SrGaSnH (P3m1): calculated and measured properties

Lattice constant c: calculated: DFT (PBEsol) 5.017 Å; r2SCAN meta-GGA 5.164 Å; DFT (PBE) 5.181 Å | measured: 5.191 Å (diffraction)
Volume: calculated: PBE+D3 22.19 Å³/atom; r²SCANh 21.98 Å³/atom; PET-OMAD-S (machine-learned potential) 21.15 Å³/atom; LAK 23.34 Å³/atom; DFT-LDA 20.53 Å³/atom; PBE+D3(BJ) 21.75 Å³/atom; DFT (PBE) 22.59 Å³/atom; r2SCAN meta-GGA 22.12 Å³/atom; CHGNet 0.3.0 (machine-learned potential) 22.56 Å³/atom; HSE06 hybrid DFT 22.12 Å³/atom; MACE-MPA-0 (machine-learned potential) 21.92 Å³/atom; PET-OMat-S (machine-learned potential) 22.41 Å³/atom; PW91 22.73 Å³/atom; DFT (PBEsol) 21.27 Å³/atom | measured: 22.59 Å³/atom (diffraction)
Lattice constant a: calculated: r2SCAN meta-GGA 4.449 Å; DFT (PBEsol) 4.422 Å; DFT (PBE) 4.488 Å | measured: 4.483 Å (diffraction)